Simulation summary

Compound & Space group & Theory & Volume [Å^3/atom] & lab value \\
\hline
HgCdF6 & R-3 & r²SCAN & 14.8 & - \\
Hf2Zr4Ga3C3 & C2/c & r²SCAN & 16.7 & - \\
TmAu4 & I4/m & r²SCAN & 18.6 & - \\
KZnPuBr6 & P-31c & r²SCAN+U & 35.1 & - \\
Ca2NiPd3Ga4 & P-4m2 & r²SCAN & 18.2 & - \\
Rh2GaAs & P21/c & r²SCAN & 15.3 & - \\
BaAl2Te4 & I422 & r²SCAN+rVV10 & 35.1 & BaAl2Te4 (P4/nbm): volume 34.77 Å³/atom (diffraction) \\
Ra2GdUO6 & Fm-3m & r²SCAN+U & 17.5 & - \\
MnCu5Ga2 & P4/mmm & r²SCAN & 12.6 & - \\
Pd13Te2 & P-1 & r²SCAN & 15.8 & - \\
C19H12O2S2 & C2/c & r²SCAN+rVV10 & 10.0 & - \\
Cu2Mn2O7 & Fdd2 & r²SCAN+U & 11.7 & - \\
YCu2Sb2O4Se2 & I4/mmm & r²SCAN+rVV10 & 15.7 & - \\
Ta2V3B2 & C2/m & r²SCAN & 12.2 & - \\
SrAg2GeS4 & Pmn21 & r²SCAN+rVV10 & 23.5 & - \\
Tb6Br7 & C2/m & r²SCAN+rVV10 & 29.5 & volume 29.15 Å³/atom (diffraction) \\
CaLaIn2 & Fm-3m & r²SCAN & 29.8 & - \\
Na3PaGe2S6 & C2/m & r²SCAN & 22.0 & - \\
Ba11In6O3 & I4/mcm & r²SCAN & 33.6 & - \\
Mn5Fe3 & Cmmm & r²SCAN & 12.7 & - \\
Ti4V2Ga3 & C2/m & r²SCAN & 15.5 & - \\
Y2Sc3Pt2 & C2/m & r²SCAN & 23.5 & - \\
Ta2PtGa3 & P63/mmc & r²SCAN & 15.3 & - \\
MgGeBr4 & C2/m & r²SCAN+rVV10 & 27.9 & - \\